Computed values

1. PtCu2 [P-3m1]: DFT (r2SCAN) formation enthalpy -0.11 eV/atom
2. paramelaconite (Cu4O3): DFT-PBEsol calculated band gap 0.00 eV; vs experimental value: Cu4O3 (I41/amd): band gap 1.5 eV (film, optical absorption)
3. cubic CoScTe (110) [F-43m, #216], non-spin-polarized: DFT (r2SCAN) surface energy per unit area 1.26 J/m²
4. tetragonal Au2Se2Sr [I4_1/amd, #141]: r²SCAN+rVV10 V/N 26.1 A^3/atom
5. monoclinic H4O4P2Sr [C2/c, #15]: DFT (r2SCAN) magnetization M 0.00 μB/atom
6. wurtz-stannite Cu2S4SiZn: r²SCAN+rVV10 density 4.09 g/cc, E_hull (compound itself excluded from the hull) -16 meV atom⁻¹, E_coh per atom 4.06 eV/atom; vs experimental value: density 3.97 g/cm³ (orthorhombic wurtz-stannite, calculated from X-ray cell)
7. hexagonal ErHPb (10-11) [P-6m2, #187]: r²SCAN+rVV10 surface energy per unit area 1.17 J/m²
8. monoclinic F4HgMg [C2/c, #15]: the RPA on the volume (on r²SCAN's orbitals) V_RPA 12.84 A^3/atom
9. BaCo5As3 [Cmcm]: DFT (r2SCAN) largest atomic magnetic moment 1.77 μB, net magnetization 0.00 T, unsigned degree of spin polarisation at EF 0.00 %, FM stabilisation energy against the most favourable competing order -6 meV per magnetic atom
10. cubic CGd3Tl [Pm-3m, #221]: DFT (r2SCAN) magnetization M 0.00 μB/atom
11. hexagonal MgNi3Si2 [P6_3/mmc, #194]: DFT-PBEsol formation enthalpy -0.55 eV/atom
12. α-Si3Ta5 [I4/mcm, #140]: r²SCAN, from the Fermi surface mean plasma energy ħω_p 3.95 eV
13. cubic PS3Sc4 [Pm-3m, #221]: derived from ABINIT (r²SCAN) and from the RPA on formation and cohesion (on r²SCAN's orbitals) absolute difference between the RPA and DFT formation energies 0.08 eV/atom
14. tetragonal I3NaO8 [P-4, #81]: hybrid DFT (HSE06) calculated band gap 4.65 eV
15. tetragonal InKSe2 [I-42d, #122]: hybrid DFT (HSE06) V/N 33.5 A^3/atom; vs experimental value: InKSe2 (C2/c): volume 31.17 Å³/atom (diffraction)
16. γ′-Co3Ta: DFT (r2SCAN) formation enthalpy -0.08 eV/atom
17. gamma-Cu2O7V2: r²SCAN+U largest atomic magnetic moment 0.72 μB, net magnetization 0.00 T, FM stabilisation energy against the most favourable competing order -4 meV per magnetic atom; vs experimental value: Cu2O7V2 (Fdd2): ordered moment 0.93 μB (for Cu, neutron diffraction)
18. monoclinic C2Hf3O [C2/m, #12]: DFT (r2SCAN) density 12.94 g/cc, E_hull (compound itself excluded from the hull) 46 meV atom⁻¹, E_coh per atom 7.86 eV/atom, total density of states (TDOS) at EF 0.24 per eV per atom
19. LiBaN [Pnma], (100) surface: DFT (r2SCAN) surface energy per unit area 0.35 J/m²
20. monoclinic Cl12Mn5Na [C2/m, #12]: r²SCAN+U+rVV10 formation enthalpy -1.59 eV/atom
21. orthorhombic N2TaY (110) [Pnma, #62]: DFT (r2SCAN) workfunction 3.13 eV
22. nickelskutterudite (As3Ni): DFT (r2SCAN) density 6.50 g/cc, E_hull (compound itself excluded from the hull) 18 meV atom⁻¹, E_coh per atom 3.51 eV/atom, total density of states (TDOS) at EF 0.59 per eV per atom; vs experimental value: density 6.43 g/cm³ (skutterudite)
23. tetragonal BaCu2O2 [I4_1/amd, #141]: a learned potential, quasi-harmonic to first order, on a structure that the potential relaxed and DFT didn't αL (directional avg., 300 K, ML potential) 9.6 10⁻⁶/K, mean Grüneisen constant at 300 K using a machine-learned force field 0.95, MLIP-predicted isochoric thermal pressure coefficient at 300 K 2.06 MPa/K, linear thermal expansion coefficient along the a axis at 300 K from a machine-learning potential 19.8 10⁻⁶/K, linear thermal expansivity parallel to b at T = 300 K (machine-learned force field) 19.8 10⁻⁶/K, thermal expansion coefficient along the c axis at 300 K from a machine-learned potential -10.8 10⁻⁶/K
24. monoclinic As4Hf3Ni4 [Pm, #6]: DFT (r2SCAN) formation enthalpy -0.79 eV/atom
25. cubic F6MnZr [Fm-3m, #225]: hybrid DFT (HSE06) calculated band gap 5.53 eV
26. orthorhombic SiTaW [Pnma, #62]: DFT (r2SCAN) shear modulus 113 GPa, modulus of elasticity in tension 294 GPa
27. half-Heusler LiMgSb [F-43m], (331) surface: r²SCAN+rVV10 surface energy per unit area 0.65 J/m²
28. hexagonal BLiSi [P6_3mc, #186]: diffusion Monte Carlo on cohesion (with LDA's fixed nodes, against r²SCAN) DMC correction to the cohesive energy -0.10 eV/atom
29. tetragonal Ge3LaNi [I4mm, #107]: DFT (r2SCAN) density 7.34 g/cc, E_hull (compound itself excluded from the hull) 12 meV atom⁻¹, E_coh per atom 4.68 eV/atom, total density of states (TDOS) at EF 0.22 per eV per atom
30. Ba2ZnSb2 [Ibam]: HSEsol calculated band gap 0.73 eV
31. monoclinic Ca2FeO6Rh [P2_1/c, #14]: r²SCAN+U calculated band gap 0.09 eV
32. hexagonal AgBi3Hf5 (11-22) [P6_3/mcm, #193]: DFT (r2SCAN) workfunction 3.84 eV